First-principles data

When rhombohedral CoNi2Al (space group R3m, no. 160) is calculated with EAM (force field) (remark: doubtful: it relaxed to a cell whose proportions differ from the given one's by over 8%), the volume per atom is 12.1 Å3/atom.
When orthorhombic GeTiO4 (space group Cmmm, no. 65) is calculated with GGA-PBE, the volume per atom is 10.3 Å3/atom.
When hexagonal Na3Sb (space group P63/mmc) (+0.8% biaxial strain in the (0001) plane) is calculated with PET-OMAD-S (machine-learned potential), the volume per atom is 29.3 Å3/atom. When unstrained Na3Sb (P63/mmc) is measured, the volume is 29.48 Å³/atom (diffraction).
We ran LDA on CdCl2-type nickel(II) chloride (space group R-3m, no. 166) ((0001) in-plane biaxial strain of -4.5%) and found that its volume per atom is 17.1 Å3/atom. As measured, unstrained NiCl2 (R-3m) has a volume of 20.31 Å³/atom (diffraction).
When rhombohedral CoPd (space group R-3m, no. 166) (P = 3 GPa) is calculated with GGA-PBEsol, the volume per atom is 12.6 Å3/atom.
We ran GGA-PBE on triclinic CaZrC4 (space group P-1, no. 2) ((001) in-plane biaxial strain of +1.2%) and found that its volume per atom is 13.4 Å3/atom.
We ran SevenNet-l3i5+D3(BJ) (machine-learned potential) on trigonal MgZn5O6 (space group P31m, no. 157) ((0001) in-plane biaxial strain of -1.5%) and found that its volume per atom is 11.9 Å3/atom.
We ran PET-OMat-S (machine-learned potential) on trigonal ordered Hf0.5Zr0.5N (space group P-3m1, no. 164) (P-3m1 atomic arrangement with 38% mixed pairs) and found that its volume per atom is 11.9 Å3/atom.
We ran GGA-PBE on HfZrO4 (space group P-4m2) (+1.6% uniaxial strain along [001]) and found that its volume per atom is 11.5 Å3/atom.
When orthorhombic nickel chromate (NiCrO4) (space group Cmcm, no. 63) (ε_[100] = +1%, uniaxial) is calculated with r²SCAN, the volume per atom is 11.4 Å3/atom. Experimentally, unstrained NiCrO4 (Cmcm) has a volume of 11.57 Å³/atom (diffraction).
We ran MACE-MPA-0 (machine-learned potential) on L12 Fe3Ga (space group Pm-3m) and found that its volume per atom is 12.3 Å3/atom. In experiments on Fe3Ga (Pm-3m), the volume is 12.67 Å³/atom (diffraction).
We ran GGA-PBEsol on rhombohedral GaIn6P7 (space group R3m, no. 160) ((0001) in-plane biaxial strain of -1.6%) and found that its volume per atom is 24.1 Å3/atom.
When ScGaN2 (space group Imma) is calculated with GGA-PBEsol, the volume per atom is 10.4 Å3/atom.
When rhombohedral Ni3Fe (space group R-3m, no. 166) (ε_[11-20] = +1%, uniaxial) is calculated with MACE-MPA-0 (machine-learned potential), the volume per atom is 11.2 Å3/atom. As measured, unstrained Ni3Fe (Pm-3m) has a volume of 11.14 Å³/atom (diffraction).
When cubic iron platinum (FePt) (space group Pm-3m, no. 221) is calculated with r²SCAN (remark: not the ground state), the volume per atom is 14.2 Å3/atom. Measurements on FePt (P4/mmm) find a volume of 13.80 Å³/atom (diffraction).
We ran PET-OMat-S (machine-learned potential) on trigonal ordered MgS0.5Se0.5 (space group P3m1, no. 156) (P = 6 GPa) and found that its volume per atom is 22.6 Å3/atom.
When LiGaAsCl (space group I212121) is calculated with RPBE, the volume per atom is 25.6 Å3/atom.
When tetragonal calcium titanate (space group I4/mcm, no. 140) ((001) in-plane biaxial strain of +1.2%) is calculated with GGA-PBE, the volume per atom is 11.7 Å3/atom. Experimentally, unstrained CaTiO3 (I4/mcm) has a volume of 11.76 Å³/atom (298 K, diffraction).
We ran GGA-PBE on TiTa (space group P-3m1) and found that its volume per atom is 18.1 Å3/atom.
We ran GGA-PBEsol on cubic MnRh (space group Pm-3m, no. 221) ((001) in-plane biaxial strain of -2%) and found that its volume per atom is 13.1 Å3/atom. When unstrained MnRh (Pm-3m) is measured, the volume is 14.10 Å³/atom (diffraction).
We ran GGA-PBE on monoclinic IrPtSi2 (space group P2_1/m, no. 11) and found that its volume per atom is 14.9 Å3/atom.
We ran rev-vdW-DF2 on trigonal Ge2As2Te5 (space group P-3m1, no. 164) ((0001) in-plane biaxial strain of +1.6%) and found that its volume per atom is 28.0 Å3/atom.
We ran optB88-vdW on dyscrasite (Ag3Sb) (space group Pmm2, no. 25) (ε_[001] = -1%, uniaxial) and found that its volume per atom is 20.8 Å3/atom. Experiment gives unstrained Ag3Sb (Pmm2) a volume of 18.93 Å³/atom (diffraction).
When Lu2O3 (space group P-3m1) is calculated with PET-OMat-S (machine-learned potential), the volume per atom is 12.7 Å3/atom. In experiments on Lu2O3 (I213), the volume is 14.02 Å³/atom (diffraction).